Task: estimate the PBEsol result for an isolated sheet of gallium(II) selenide (biaxial strain ε∥ = +1.2%).
Answer: lowest ω_opt(Γ) (< 0 if imaginary) 54.17 cm-1

Task: estimate the PBE result for GeHf2N4 (P21/m).
Answer: mean bond length between the Hf site and its 4 nearest neighbours 2.065 Å

Q: What does PET-OMat-S (machine-learned potential) give for Co2 Ir1 (Immm) (ε_biax = +3% in the (010) plane)?
A: The cell volume per atom is 12.3 Å3/atom.

Q: What does PBE+D3(BJ) give for Nb1 S4 W1 (P-6m2) (ε_biax = -0.5% in the (0001) plane)?
A: The cell volume per atom is 17.9 Å3/atom.

Q: What does HSEsol give for Al2 O7 Sc1 Ta1 (Cmmm)?
A: The calculated band gap is 3.54 eV.

Q: What does PBE+U give for F8 Li5 Ni1 (C2/m)?
A: The cell volume per atom is 10.2 Å3/atom.

Q: What does PBE give for Cu6 Ga1 Pt1 (P4/mmm)?
A: The E_f is -0.11 eV atom⁻¹.

Task: estimate the PBE result for GaP (R-3m) (-2.4% biaxial strain in the (10-10) plane, other dimensions held).
Answer: mh* (harmonic average over directions) 0.228 mₑ, energy relative to the unstrained structure 15.20 meV per atom and half-trace of the in-plane stress tensor (compression negative) -4.905 GPa
Measurements on unstrained GaP (F-43m) find a hole mass of 0.5 m_e (mean value).

Task: estimate the PBEsol result for Co2 In1 Li1 O4 (C2/m).
Answer: density ρ 6.449 g cm⁻³, average nearest-neighbor distance ⟨dNN⟩ 2.065 Å, unit-cell edge length a 10.09 Å, unit-cell edge length b 3.073 Å, unit-cell edge length c 5.090 Å and lattice angle β of the conventional cell 97.96 deg

Q: What does LDA give for Fe1 Mn1 Ni6 (P4/mmm) (ε_biax = +0.8% in the (001) plane)?
A: The out-of-plane strain normal to (001) is -0.952 %.

Task: estimate the HSE06 result for zinc-blende boron phosphide (F-43m) (ε_biax = +1.5% in the (001) plane).
Answer: calculated minimum direct band gap 4.073 eV
Experimentally, BP (F-43m) has a smallest direct gap of 4.25 eV (film, photo- and electroreflectance).

Task: estimate the WC result for Al1 Bi2 Fe1 O6 (Cm) (keeping the Bi2RuFeO6 lattice) (remark: doubtful).
Answer: density of states within about 0.2 eV of the Fermi energy 0.180 states/eV per atom and spin polarization near the Fermi level -62.72 %

Task: estimate the HSE06@PBE result for Al2 Ga1 In1 O6 (R3).
Answer: calculated band gap 4.61 eV

Task: estimate the PBEsol result for Al1 As1 B1 Sb1 (Pmm2) (under uniaxial strain of +1.5% in the [010] direction, other dimensions fixed).
Answer: density of states within about 0.2 eV of the Fermi energy 0.073 states/eV per atom, energy relative to the unstrained structure 2.175 meV per atom and uniaxial tensile stress (negative in compression) 2.362 GPa

Task: estimate the r2SCAN result for Al4P3As (Cm).
Answer: mh* (harmonic average over directions) 0.342 mₑ

Q: What does RPBE give for Fe1 Mn1 Ni2 (Pmmm) (ε_biax = -1% in the (100) plane)?
A: The magnetic moment is 1.87 Bohr magnetons per atom.

Q: What does PBE give for Ge3 N8 Si2 Sn1 (Pm)?
A: The conduction-band effective mass is 0.29 mₑ.

Task: estimate the PBE result for Al3 As1 Sb2 (Cm).
Answer: mh* (harmonic average over directions) 0.192 mₑ

Q: What does PBE+D3(BJ) give for HfZrS4 (P2/m) (+2% biaxial strain in the (100) plane)?
A: The cell volume per atom is 22.4 Å3/atom.

Q: What does BLYP give for N2 Nb1 Ru1 (P3m1)?
A: The density of states within about 0.2 eV of the Fermi energy is 0.409 states/eV per atom and the average Fermi velocity is 5.186 10⁵ m/s.

Q: What does SCAN give for PbTiO2Te (P4/mmm) (remark: doubtful: it includes the strain energy of another functional's geometry)?
A: The E_f is -1.43 eV atom⁻¹.

Task: estimate the PBE result for Co3 Mn1 (Pm-3m) (+1% biaxial strain in (001), no Poisson relaxation) (remark: doubtful).
Answer: density of states within about 0.2 eV of the Fermi energy 2.109 states/eV per atom, average Fermi velocity 2.018 10⁵ m/s, energy relative to the unstrained structure 3.847 meV per atom and half-trace of the in-plane stress tensor (compression negative) 5.667 GPa

Task: estimate the PBE result for Mo1 Nb2 V2 W1 (C2/m).
Answer: calculated band gap 0.00 eV

Task: estimate the PBE result for MgCdAl4O8 (F-43m) (+1.5% biaxial strain in the (001) plane).
Answer: energy relative to the unstrained structure 2.732 meV per atom and half-trace of the in-plane stress tensor (compression negative) 2.966 GPa

Q: What does PBEsol give for ordered TiSi0.625Ge0.375 (P2/m) (under uniaxial strain of +3% in the [001] direction, other dimensions fixed)?
A: The calculated band gap is 0.00 eV.

Q: What does GFN1-xTB (tight binding) give for Nb1 S3 Se1 W1 (P3m1) (uniaxially strained by -1% along [11-20])?
A: The calculated band gap is 0.00 eV.

Task: estimate the PBE result for Al1 Ga1 N4 Sc2 (R3m) (external pressure of 6 GPa).
Answer: calculated band gap 0.71 eV

Task: estimate the PBE result for platinum monogermanide (P63mc).
Answer: density of states within about 0.2 eV of the Fermi energy 0.353 states/eV per atom, average Fermi velocity 8.819 10⁵ m/s and total energy with respect to the Pnma structure 264.5 meV per atom

Task: estimate the PBEsol result for K1 S2 Y1 (R-3m) (remark: without LO-TO splitting).
Answer: highest phonon wavenumber at q = 0 (without LO–TO splitting) 269 cm-1

Task: estimate the r2SCAN result for WSeTe (Pm) (+2% biaxial strain in the (001) plane).
Answer: calculated band gap 0.00 eV

Q: What does LDA give for Cd2 I1 P1 (P3m1)?
A: The calculated band gap is 0.00 eV.

Task: estimate the PBE result for tetragonal PbTiO3 (P4mm).
Answer: lowest ω_opt(Γ) (< 0 if imaginary) 94.94 cm-1, ⟨ε∞⟩ 6.150, n∞ (orientational average) 2.480 and ne − no -0.065
In the lab, it shows an electronic permittivity of 7 (300 K) and a refractive index of 2.75 (tetragonal, at 589 nm).